Simulation summary

With PBE+D3(BJ), we obtain for trigonal VW₂MoS₈ (P3m1) a lattice constant a of 3.149 Å, a lattice constant c of 23.93 Å, a density of 6.228 g/cm³, a mean distance to the nearest neighbour of 2.388 Å, a shortest distance from S to its first shell of neighbours of 2.344 Å and a longest distance from S to its first shell of neighbours of 2.406 Å.
Calculations on cubic Lu₆Ni₈Zn₁₅ (Fm3̄m) with DFT-PBE yield a lattice constant a of 12.27 Å.
Calculations on clinopyroxene magnesium metagermanate (uniaxial strain ∥ [001]: +3.6%) with DFT-PBEsol yield a lattice constant a of 9.565 Å, a lattice constant b of 8.844 Å, a lattice constant c of 5.359 Å, a density of 4.332 g/cm³, a mean distance to the nearest neighbour of 1.812 Å and a longest distance from Ge to its first shell of neighbours of 1.834 Å. When MgGeO3 (C2/c) is measured, a = 9.604, b = 8.937, c = 5.16 Å (298 K, X-ray powder diffraction, on the paper's own axes). When unstrained MgGeO3 (ilmenite, R-3) is measured, the density is 4.97 g/cm³.
With DFT-PBE, we obtain for orthorhombic ordered Cs₀.₇₅Rb₀.₂₅F (Cmmm) (uniaxial strain ∥ [100]: -1.5%) a lattice constant a of 8.409 Å, a lattice constant b of 12.09 Å, a lattice constant c of 4.293 Å, a density of 4.262 g/cm³, a mean distance to the nearest neighbour of 2.980 Å and a shortest distance from Rb to its first shell of neighbours of 2.951 Å.
With DFT-PBEsol, we obtain for LuRhCo (Imma) a lattice constant a of 4.873 Å, a lattice constant b of 5.259 Å, a lattice constant c of 7.153 Å, a density of 12.20 g/cm³, a mean distance to the nearest neighbour of 2.622 Å and a shortest distance from Rh to its first shell of neighbours of 2.532 Å.
With r2SCAN+D3(BJ), we obtain for trigonal ordered Hf₀.₈Zr₀.₂Se₂ (P3̄m1) (ε_biax = -0.8% in the (0001) plane) a lattice constant a of 3.722 Å, a lattice constant c of 31.07 Å, a density of 7.104 g/cm³, a mean distance to the nearest neighbour of 2.661 Å, a shortest distance from Se to its first shell of neighbours of 2.657 Å and a longest distance from Se to its first shell of neighbours of 2.676 Å.
Calculations on trigonal lithium strontium orthosilicate (Li₂SrSiO₄) (P3₁21) with DFT-PBEsol yield a lattice constant a of 5.012 Å, a lattice constant c of 12.42 Å, a density of 3.569 g/cm³, a mean distance to the nearest neighbour of 1.833 Å, a shortest distance from O to its first shell of neighbours of 1.649 Å and a longest distance from O to its first shell of neighbours of 1.655 Å. Measurements on it find a = 5.023, c = 12.457 Å.
With PBE+U, we obtain for tetragonal Ni₂OF₂ (P4₂/nmc) a lattice constant a of 7.976 Å and a lattice constant c of 5.485 Å.
Calculations on VO2 (Pmc21) (+1.5% biaxial strain in the (001) plane) with DFT-PBE (remark: not the ground state) yield a lattice constant a of 3.031 Å, a lattice constant b of 4.629 Å, a lattice constant c of 9.474 Å, a density of 4.144 g/cm³, a mean distance to the nearest neighbour of 1.835 Å and a shortest distance from V to its first shell of neighbours of 1.789 Å. Experimentally, unstrained VO2 (monoclinic, P21/c) has a density of 4.65 g/cm³ (X-ray density).
With DFT-r2SCAN, we obtain for orthorhombic Ti₃V₂N₅ (Immm) a lattice constant a of 2.958 Å, a lattice constant b of 4.188 Å, a lattice constant c of 14.82 Å, a density of 5.708 g/cm³ and a mean distance to the nearest neighbour of 2.083 Å.
With DFT-PBE, we obtain for rhombohedral Ga₃NO₃ (R3̄m) (uniaxial strain ∥ [112̄0]: +1%) a lattice constant a of 5.926 Å, a lattice constant c of 14.75 Å, a density of 5.984 g/cm³, a mean distance to the nearest neighbour of 1.946 Å, a shortest distance from O to its first shell of neighbours of 1.935 Å and a longest distance from O to its first shell of neighbours of 2.117 Å.
Calculations on tetragonal La₂CoAlO₆ (P4/mmm) (P = 4 GPa) with DFT-PBE yield a lattice constant a of 5.349 Å, a lattice constant c of 3.790 Å, a density of 7.039 g/cm³, a mean distance to the nearest neighbour of 2.045 Å and a mean distance from the Co site to its 6 nearest neighbours of 1.898 Å.
With DFT-PBEsol, we obtain for cassiterite (tin dioxide) (ε_biax = -0.8% in the (001) plane) a lattice constant a of 4.735 Å, a lattice constant c of 3.236 Å, a density of 6.900 g/cm³, a mean distance to the nearest neighbour of 2.051 Å, a shortest distance from Sn to its first shell of neighbours of 2.051 Å and a longest distance from Sn to its first shell of neighbours of 2.073 Å. Experiment gives unstrained SnO2 (P42/mnm) a = 4.74 Å and a density of 7 g/cm³ (288 to 298 K).
With DFT-r2SCAN, we obtain for orthorhombic tungsten trioxide (WO₃) (Cmcm) a lattice constant a of 5.467 Å, a lattice constant b of 5.496 Å, a lattice constant c of 7.480 Å, a density of 6.851 g/cm³, a mean distance to the nearest neighbour of 1.811 Å and a shortest distance from W to its first shell of neighbours of 1.783 Å. In experiments on WO3 (P21/c), the density is 7.16 g/cm³.
Calculations on monoclinic Ca₃Ru₂S₇ (C2/m) (P = 1 GPa) with DFT-PBEsol yield a lattice constant a of 5.914 Å, a lattice constant b of 6.331 Å, a lattice constant c of 12.76 Å, a density of 3.887 g/cm³, a mean distance to the nearest neighbour of 2.423 Å and a mean distance from the Ca site to its first shell of neighbours of 3.215 Å.
Calculations on Sn4GeSe10 (P-3m1) with PBE+D3(BJ) yield a lattice constant a of 3.793 Å, a lattice constant c of 29.83 Å, a density of 5.973 g/cm³, a mean distance to the nearest neighbour of 2.698 Å, a shortest distance from Se to its first shell of neighbours of 2.629 Å and a longest distance from Se to its first shell of neighbours of 2.717 Å.
Calculations on tetragonal ordered Ge₀.₅Si₀.₅S₂ (I4̄) with DFT-PBE yield a lattice constant a of 5.717 Å, a lattice constant c of 8.904 Å, a density of 2.613 g/cm³, a mean distance to the nearest neighbour of 2.170 Å, a shortest distance from Si to its first shell of neighbours of 2.151 Å and a longest distance from Si to its first shell of neighbours of 2.151 Å.
With DFT-PBE, we obtain for Hg5Sn (R32) (+3% uniaxial strain along [0001]) a lattice constant a of 5.817 Å, a lattice constant c of 16.40 Å, a density of 11.62 g/cm³, a mean distance to the nearest neighbour of 3.315 Å, a shortest distance from Hg to its first shell of neighbours of 3.309 Å and a longest distance from Hg to its first shell of neighbours of 3.412 Å.
With DFT-PBEsol, we obtain for tetragonal Ba₂TiSnO₆ (P4/mmm) (ε_biax = +0.5% in the (001) plane) a lattice constant a of 4.088 Å, a lattice constant c of 8.071 Å, a density of 6.614 g/cm³, a mean distance to the nearest neighbour of 2.170 Å, a shortest distance from Ti to its first shell of neighbours of 1.941 Å and a longest distance from Ti to its first shell of neighbours of 2.044 Å.
With DFT-PBE, we obtain for orthorhombic BaSrMn₂O₅ (Pmc2₁) (treated as non-magnetic) a lattice constant a of 3.853 Å, a lattice constant b of 5.574 Å, a lattice constant c of 10.93 Å, a density of 5.868 g/cm³ and a mean distance to the nearest neighbour of 2.067 Å.
Calculations on rhombohedral nickel bromide (NiBr₂) (R3̄m) with rev-vdW-DF2 yield a lattice constant a of 3.646 Å, a lattice constant c of 18.14 Å, a density of 5.213 g/cm³ and a mean distance to the nearest neighbour of 2.532 Å. In the lab, it shows a = 3.715 Å (CdCl2 type) and a density of 5.1 g/cm³.
With rev-vdW-DF2, we obtain for NiAsSe3 (C2/m) (-2.4% biaxial strain in the (001) plane) a lattice constant a of 6.408 Å, a lattice constant b of 10.80 Å, a lattice constant c of 6.362 Å, a density of 5.919 g/cm³, a mean distance to the nearest neighbour of 2.434 Å and a shortest distance from As to its first shell of neighbours of 2.546 Å.
Calculations on K3RbSeTe4 (Imm2) (-1.5% biaxial strain in the (001) plane) with DFT-PBE yield a lattice constant a of 10.14 Å, a lattice constant b of 10.21 Å, a lattice constant c of 14.75 Å, a density of 3.443 g/cm³, a mean distance to the nearest neighbour of 3.075 Å and a shortest distance from Rb to its first shell of neighbours of 3.523 Å.
With DFT-PBE, we obtain for trigonal ordered Mg₀.₅Zn₀.₅O (P3m1) (P = 10 GPa) a lattice constant a of 3.236 Å, a lattice constant c of 5.045 Å, a density of 4.417 g/cm³, a mean distance to the nearest neighbour of 1.949 Å, a shortest distance from Mg to its first shell of neighbours of 1.938 Å and a longest distance from Mg to its first shell of neighbours of 1.957 Å.
Calculations on Ta3Ti2V2C7 (R-3m) with DFT-PBEsol yield a lattice constant a of 3.058 Å, a lattice constant c of 52.07 Å, a density of 9.738 g/cm³, a mean distance to the nearest neighbour of 2.146 Å, a shortest distance from C to its first shell of neighbours of 2.103 Å and a longest distance from C to its first shell of neighbours of 2.195 Å.
With DFT-PBE, we obtain for ferroelectric lithium niobate a lattice constant a of 5.186 Å, a lattice constant c of 14.00 Å, a density of 4.517 g/cm³, a mean distance to the nearest neighbour of 1.924 Å and a shortest distance from Nb to another atom of 1.885 Å. Experiment gives it a = 5.15 Å (trigonal, 298 K) and a density of 4.64 g/cm³ (trigonal, X-ray density).
With DFT-PBEsol, we obtain for hexagonal SrAlGe (P6̄m2) a lattice constant a of 4.287 Å, a lattice constant c of 4.661 Å, a density of 4.191 g/cm³ and a mean distance to the nearest neighbour of 2.783 Å. When it is measured, a = 4.294, c = 4.744 Å (X-ray diffraction).
With rev-vdW-DF2, we obtain for orthorhombic WMo₂ReS₈ (Pmm2) (uniaxial strain ∥ [010]: +2.4%) a lattice constant a of 3.150 Å, a lattice constant b of 12.63 Å, a lattice constant c of 5.486 Å, a density of 6.229 g/cm³, a mean distance to the nearest neighbour of 2.404 Å and a shortest distance from W to its first shell of neighbours of 2.411 Å.
With DFT-PBEsol, we obtain for hexagonal Ba₂Ag₂PBi (P6̄m2) (ε_biax = -0.75% in the (112̄0) plane) a lattice constant a of 4.688 Å, a lattice constant c of 8.887 Å, a density of 7.123 g/cm³, a mean distance to the nearest neighbour of 2.934 Å, a shortest distance from Ba to its first shell of neighbours of 3.402 Å and a longest distance from Ba to its first shell of neighbours of 3.618 Å.
With DFT-PBE, we obtain for tetragonal Ruddlesden-Popper Sr₃Hf₂O₇ a lattice constant a of 4.130 Å, a lattice constant c of 21.03 Å, a density of 6.775 g/cm³ and a mean distance to the nearest neighbour of 2.200 Å.
With DFT-PBE, we obtain for orthorhombic DyVC₄ (Pbam) a lattice constant a of 7.492 Å, a lattice constant b of 10.07 Å and a lattice constant c of 3.015 Å.
With DFT-PBEsol, we obtain for monoclinic HfTi₂Nb₃N₆ (C2/m) a lattice constant a of 13.40 Å, a lattice constant b of 3.064 Å, a lattice constant c of 6.178 Å, a density of 8.568 g/cm³, a mean distance to the nearest neighbour of 2.131 Å and a β of the conventional cell of 103.3 °.